Calculated properties

DFT-r2SCAN gives Fe2Co3Pd4 in C2/m a cell volume per atom of 13.2 Å³/atom.
DFT-HSE06 predicts that HfSnSi2O8 in I-4m2 has a calculated minimum direct energy gap of 4.654 eV.
PET-OMat-S (machine-learned potential) predicts that fluorite-type PtSn2 in Fm-3m (-1.5% biaxial strain in the (111) plane) has a cell volume per atom of 23.3 Å³/atom. In the lab, unstrained PtSn2 (Fm-3m) shows a volume of 22.19 Å³/atom (diffraction).
BEEF-vdW gives ordered HgSe0.8Te0.2 in P3m1 a cell volume per atom of 33.3 Å³/atom.
BEEF-vdW gives manganese triiodide in P63/mcm (spins up-down-up-down) a mean density of states in a window of roughly ±0.4 eV centred on EF of 0.807 states/eV per atom, a highest spin moment of any atom of 3.865 μ_B and an energy difference ΔE with respect to the FM-initialised solution of 17.99 meV per Mn atom.
DFT-HSE06 gives Lu4Co2Sn5 in C2/m a mean density of states in a window of roughly ±0.4 eV centred on EF of 0.400 states/eV per atom.
PBEsol0 gives In3Ga3PSb5 in Pm a calculated minimum direct energy gap of 1.068 eV.
r²SCAN+rVV10 predicts that SrPt2GaAl in I-4m2 has a mean density of states in a window of roughly ±0.2 eV centred on EF of 0.439 states/eV per atom.
DFT (LDA) gives mercuric chloride in Cmc21 (on the lattice of HgBr2) (remark: doubtful) a hole effective mass (harmonic mean over directions) of 1.486 m₀.
DFT-HSE06 gives Pd7Pb in Fm-3m (at 8 GPa) a mean density of states in a window of roughly ±0.2 eV centred on EF of 0.743 states/eV per atom.
r²SCAN+D3(BJ) predicts that C8H7SbS2 in P21 has an electron band mass of 1.15 m₀.
DFT-r2SCAN predicts that K2IrCl2Br4 in I4/mmm has a ρ of 4.217 g/cm³, a mean nearest-neighbour distance of 2.668 Å, an a-axis lattice constant of 7.315 Å, a length of lattice vector c of 9.726 Å and an avg. NN distance at the K site (12 neighbors) of 3.587 Å.
MACE-MPA-0 (machine-learned potential) gives Pb2TiTaO6 in P4/mmm a ΔEf of -2.36 eV atom⁻¹.
DFT-r2SCAN gives cadmium orthogermanate in Pbam (on the lattice of Cd2SnO4) a Debye temperature ΘD from the average sound velocity of 348.0 K.
GFN1-xTB (tight binding) gives Ti3S5Se in R3 (remark: doubtful: it relaxed to a cell whose proportions differ from the given one's by over 8%) a minimum optical phonon frequency ω_min at the Γ point (imaginary modes negative) of 86.96 cm^-1.
TM gives Hg8S3Se4Te in P4/mmm (remark: doubtful) a mean density of states in a window of roughly ±0.4 eV centred on EF of 0.389 states/eV per atom.